DFT results

When BaSr3CaO5 [Cm] is calculated with r²SCAN, the volume is 17.3 Å³/atom.
Experimentally, In2S3 (R-3c) has a volume of 21.83 Å³/atom (diffraction). We ran r²SCAN on In2S3 [R-3] and found that its volume is 23.1 Å³/atom.